crystal; symmetry; case; experiment; theory; result
calcium copper arsenide CaCu2As2; No. 129; -; -; SevenNet-0 (machine-learned potential); B0 83 GPa
Pd8Al intermetallic; No. 139; (001) facet, 5.8 Å film; -; HSE06 hybrid DFT; DOS within ~0.2 eV of EF 0.691 states/eV per atom
GeTe; No. 166; two-dimensional crystal, 4 layers; -; r²SCAN+rVV10; cleavage energy Ecl 0.29 J m-2
Pt4Sn3GeSe4; No. 1; -; -; PET-OMat-S (machine-learned potential); B0 105 GPa
Ba2CaSeO6; Fm-3m; (110) surface, 11.5 Å film; -; HISS+SOC; calculated energy band gap 4.09 eV
Nb4SiBi2; -; slab model of the (100) surface, about 10 Å thick (on the ordered crystal's own axes), with V for the outermost Nb; -; DFT (PBEsol); "DOS within ~0.2 eV of EF 0.662 states/eV per atom; spin polarization P close to the Fermi level -6.97 %; highest spin moment of any atom 0.456 μ_B"
indium aluminum sulfide InAlS2; No. 46; (010) facet, 13.5 Å film; -; mBEEF; calculated energy band gap 1.39 eV
ZrSn3S6Te2; Cm; Br substituting for S (site 2 of 4), 1 in 12; -; DFT (PBEsol); DOS within ~0.4 eV of EF 0.235 states/eV per atom
wolframite-type ScNbO4; No. 13; Ge at the Nb position (Ge_Nb), 1 in 8; undoped ScNbO4 (monoclinic wolframite-type, P2/c): band gap = 4.8 eV (powder, UV-vis diffuse reflectance); r²SCAN+rVV10; "calculated largest gap near EF 3.605 eV; calculated E_gap (HOMO-LUMO) 0.072 eV"
AgPS; No. 62; -; -; DFT (PBEsol); cell volume per atom 20.1 A^3/atom
HfTi3C2As2; No. 156; W at the Ti position (W_Ti) (site 1 of 3), 1 in 12; -; HSE06 hybrid DFT; DOS within ~0.4 eV of EF 0.399 states/eV per atom
V2Sn2S3Se5; No. 8; -; -; HSE12s; calculated energy band gap 0.00 eV